First-principles data

SnO2 (space group P42/nmc)
functional: GW (G0W0 from PBE)
calculated minimum direct energy gap: 1.910 eV
measured: SnO2 (P42/mnm): band gap 3.7 eV (n-type)

wurtzite InSb
functional: PBEsol
incompressibility: 43 GPa
measured: InSb (zincblende, F-43m): bulk modulus 47.4 GPa

InGaPAs (space group P-4m2)
functional: LDA
conduction-band effective mass: 0.03 mₑ

CdFeC2O6 (space group R-3), on the lattice of CaCdC2O6
functional: PBEsol
maximum local spin moment: 3.518 μ_B

In3GaTe2Se2 (space group P3m1)
functional: r2SCAN+D3(BJ)
conduction-band effective mass: 0.08 mₑ

Na2TaNbO6 (space group R3)
functional: PBE
remark: doubtful
hole conductivity effective mass (directional harmonic mean): 5.060 mₑ

GaAl4As3Sb2 (space group R3m)
functional: PBEsol
ΔE_f: -0.24 eV atom⁻¹

Zr2NbAl9 (space group C2/m)
functional: PBEsol
remark: doubtful: it includes the strain energy of another functional's geometry
ΔE_f: -0.46 eV atom⁻¹

AgNiPCl (space group R3m)
functional: WC
Fermi-surface average of v_F: 2.343 10⁵ m/s

Na3SbO3 (space group I-43m), at 3 GPa
functional: LAK
calculated minimum direct energy gap: 3.490 eV

Zn2As3I (space group C2/c)
functional: HSE06@PBE
calculated energy band gap: 1.59 eV

SrMnO3 (space group I4/mcm)
functional: SCAN
calculated minimum direct energy gap: 1.193 eV
measured: SrMnO3 (4H hexagonal perovskite, P63/mmc): band gap 2.5 eV (film, UV-Vis transmission)